First-principles data

monoclinic Ag1 Br3 K1 Na1 (No. 11) | r2SCAN+rVV10 | volume: 29.1 Å³/atom
tetragonal Al3 Pt1 Ti12 (No. 123) | r2SCAN meta-GGA | volume: 16.4 Å³/atom
monoclinic Ag2 O2 Pd1 (No. 12) | r2SCAN meta-GGA | volume: 13.5 Å³/atom [experiment: Ag2 O2 Pd1 (Immm): volume = 13.56 Å³/atom (diffraction)]
trigonal Fe1 Mg1 Np1 O6 (No. 163) | r2SCAN+U | volume: 11.4 Å³/atom
orthorhombic Lu3 Os1 (No. 62) | r2SCAN meta-GGA | volume: 24.3 Å³/atom
tetragonal Au1 Sc4 Zn3 (No. 123) | r2SCAN meta-GGA | volume: 18.7 Å³/atom
FrEuF3 (Pm-3m) | r2SCAN meta-GGA | volume: 22.1 Å³/atom
orthorhombic Al5 Pd1 Sc6 (No. 65) | r2SCAN meta-GGA | volume: 19.1 Å³/atom
monoclinic C11H14BrNO3 (No. 4) | r2SCAN+rVV10 | volume: 9.7 Å³/atom
trigonal Au2 Ca3 Mg2 P4 (No. 164) | r2SCAN meta-GGA | volume: 21.2 Å³/atom
rhombohedral F12 K6 Sb1 (No. 148) | r2SCAN meta-GGA | volume: 20.8 Å³/atom
C15H13ClN2OS (P-1) | r2SCAN+rVV10 | volume: 10.4 Å³/atom